orthorhombic InGaTe5 [#36] by rVV10 -> atomic volume 34.9 Å^3/atom
tetragonal ScPt2Zn [#139], -2.25% uniaxial deformation along [100] by LDA -> atomic volume 14.8 Å^3/atom
Pt2Se3Te [P3m1], +1% uniaxial strain along [1-100] by HSE06+D3(BJ) -> atomic volume 20.0 Å^3/atom
tetragonal TaNi2Cu [#139] by LAK -> atomic volume 13.0 Å^3/atom
rhombohedral CdIn2SnO6 [#148] by r²SCAN -> atomic volume 13.5 Å^3/atom
rhombohedral MgSiO3 [#161], at p = 4.5 GPa by PBEsol -> atomic volume 8.3 Å^3/atom; vs experiment: MgSiO3 (Pbca) at ambient pressure: volume 10.42 Å³/atom (diffraction)
trigonal GaZn5 [#164] by PBEsol -> atomic volume 14.7 Å^3/atom
rhombohedral BaSnO3 [#148] by LDA -> atomic volume 15.8 Å^3/atom; vs experiment: BaSnO3 (Pm-3m): volume 13.87 Å³/atom (diffraction)
tetragonal Cd3WN4 [#121] by PET-MAD-S 1.6 (machine-learned potential) -> atomic volume 15.3 Å^3/atom
orthorhombic K2TaNbO6 [#44] by MACE-MPA-0 (machine-learned potential) -> atomic volume 13.4 Å^3/atom
orthorhombic IrSbTe [#29] by PET-MAD-S 1.6 (machine-learned potential) -> atomic volume 22.5 Å^3/atom
A15 V3Sb by MS1 -> atomic volume 14.8 Å^3/atom; vs experiment: volume 14.71 Å³/atom (diffraction)
tetragonal VGe2 [#139] by MS2 -> atomic volume 14.2 Å^3/atom
hexagonal VB2 [#194] by OFR2 -> atomic volume 8.3 Å^3/atom; vs experiment: VB2 (P6/mmm): volume 7.93 Å³/atom (295 K, diffraction)
tetragonal Zr2TiMoN4 [#139] by r²SCAN -> atomic volume 11.0 Å^3/atom
tetragonal PtNi2Al [#119] by r²SCAN -> atomic volume 12.4 Å^3/atom
Hf2PtSe3Te3 [Cm], -2% uniaxial strain along [010] by r2SCAN+D3(BJ) -> atomic volume 26.6 Å^3/atom
rhombohedral Ca3GeN3 [#148] by optB88-vdW -> atomic volume 16.4 Å^3/atom
trigonal Au2TiF6 [#162] by PET-MAD-S 1.6+D3(BJ) (machine-learned potential) -> atomic volume 13.4 Å^3/atom
cubic MgAuGa [#216] by r²SCAN -> atomic volume 19.8 Å^3/atom; vs experiment: MgAuGa (P-62m): volume 17.62 Å³/atom (296 K, diffraction)
cubic MgTaIrZn [#216] by SevenNet-0 (machine-learned potential) -> atomic volume 16.1 Å^3/atom
LaAuGe2 [R-3m] by PBEsol -> atomic volume 21.3 Å^3/atom
Ir2Cu2Ni [R-3m] by PBEsol -> atomic volume 12.5 Å^3/atom
rhombohedral CdZn3S4 [#160], at p = 3 GPa by LDA -> atomic volume 19.3 Å^3/atom
trigonal RbKPtC2 [#156] by r2SCANh -> atomic volume 25.0 Å^3/atom
tetragonal LaTi2Al4 [#139] by WC -> atomic volume 18.7 Å^3/atom
hexagonal Ga3P2As [#186] by r²SCAN -> atomic volume 21.1 Å^3/atom
monoclinic Ba3SrAu2O4I2 [#8] by PBEsol -> atomic volume 26.8 Å^3/atom
tetragonal SnS2 [#122] by PET-OMAD-S (machine-learned potential) -> atomic volume 27.4 Å^3/atom
rhombohedral Pb2Zn3S3Se2 [#160] by vdW-DF3-opt2 -> atomic volume 25.6 Å^3/atom
InAl3P3Bi [P3m1] by HSE06 -> atomic volume 24.3 Å^3/atom
In5GaS8 [I-4], +1% uniaxial strain along [110] by PET-OMAD-S (machine-learned potential) -> atomic volume 23.2 Å^3/atom